First-principles data

Within r²SCAN, calcite CaCO₃ (R-3c) is found to have a calculated lowest direct bandgap of 5.800 eV.
Within LDA, B2 PdCa is found to have an incompressibility of 74 GPa.
AlB2-type MgB₂ (P6/mmm) (+0.8% strain applied along the [0001] axis) was studied in r²SCAN, where its phonon contribution to the basal-plane electrical resistivity at 300 K equals 6.820 μΩ·cm, its phonon-limited electrical resistivity ρc at 300 K equals 6.656 μΩ·cm, its dimensionless electron–phonon coupling λel-ph equals 0.693 and its electron mean free path at 300 K equals 17.96 nm. When unstrained MgB2 (AlB2 type, P6/mmm) is measured, the resistivity is 10 μΩ cm (300 K, clean sample). When unstrained MgB2 (P6/mmm) is measured, the resistivity is 16 μΩ cm (single crystal, 270 K, approximate) and the electron–phonon coupling constant is 0.9 (by McMillan's formula, from measured Tc and average phonon energy, mu* = 0.1 assumed).
rhombohedral ordered Ta₀.₅Nb₀.₅C (R-3m) was studied in PBEsol, where its lattice constant a equals 3.144 Å, its lattice parameter c equals 15.40 Å, its mass per unit volume equals 11.25 g cm⁻³ and its average nearest-neighbour interatomic distance equals 2.218 Å.
NaLi3 (Fm-3m) was studied in PBEsol, where its incompressibility equals 12 GPa.
Within PBEsol, O3-NaScO2 (R-3m) (at 4 GPa) (remark: doubtful; without LO-TO splitting) is found to have an ω_max(Γ) of 546 1/cm.
Within PET-OMAD-S (machine-learned potential), trigonal VNbC (P3m1) (same cell size and shape as TaNbC) is found to have a G_VRH of 50.51 GPa, a VRH Young's modulus of 132.9 GPa, a C11 of 266.4 GPa, a C12 of 60.07 GPa, a C13 of 54.69 GPa and a C33 of 216.9 GPa.
Within MACE-MPA-0 (machine-learned potential), hexagonal MoTiN₂ (P-6m2) (same cell size and shape as HfTiN₂) (remark: without LO-TO splitting) is found to have an ω_max(Γ) of 420 1/cm.
zinc-blende BP (F-43m) (+0.75% uniaxial strain along [111]) was studied in r²SCAN, where its calculated band gap equals 1.43 eV. Measurements on unstrained BP (F-43m) find a band gap of 2.0 eV (300 K).
TaTiNbN3 (I4mm) was studied in MACE-MPA-0 (machine-learned potential), where its G_VRH equals 99.13 GPa, its VRH Young's modulus equals 266.5 GPa, its C11 equals 407.9 GPa, its C12 equals 289.9 GPa, its C13 equals 183.3 GPa and its C33 equals 442.4 GPa.
Within PBE+D3, CaO (at 20 gigapascals) is found to have a calculated lowest direct bandgap of 3.860 eV. In experiments on CaO (NaCl type, Fm-3m) at ambient pressure, the smallest direct gap is 6.88 eV (single crystal, 2 K, direct gap at X point).
Within r²SCAN, rhombohedral WTiC (R3m) is found to have a mean density of states in a window of roughly ±0.2 eV centred on EF of 0.650 states/eV per atom and a Fermi velocity averaged over the Fermi surface of 2.601 10⁵ m/s.
Within r²SCAN, trigonal AlBP₂ (P3m1) (+1% (11-20) biaxial strain) is found to have a harmonic average of the effective mass of holes over crystal directions of 0.407 m0.
Within PET-OMAD-S (machine-learned potential), B2 ScCu (Pm-3m) is found to have a G_VRH of 40.73 GPa, a VRH Young's modulus of 106.2 GPa, a C11 of 126.0 GPa, a C12 of 72.51 GPa, a C44 of 53.98 GPa and a Hill-averaged Poisson ratio of 0.304.
Within PBEsol, rock-salt ScAs (Fm-3m) (-1% (001) biaxial strain) is found to have a phonon contribution to the basal-plane electrical resistivity at 300 K of 12.96 μΩ·cm, a phonon-limited electrical resistivity ρc at 300 K of 14.06 μΩ·cm, a dimensionless electron–phonon coupling λel-ph of 0.117 and an electron mean free path at 300 K of 28.53 nm. Measurements on unstrained ScAs (Fm-3m) find a resistivity of 219 μΩ cm (powder, 300 K, four-lead).
Within r²SCAN, hexagonal ReB2 (P63/mmc) (+1% uniaxial strain along [0001], other dimensions held) is found to have a mean density of states in a window of roughly ±0.2 eV centred on EF of 0.205 states/eV per atom, a total energy per atom referenced to zero strain of 3.000 meV/atom and a uniaxial stress (+ tensile, − compressive) of 10.53 GPa.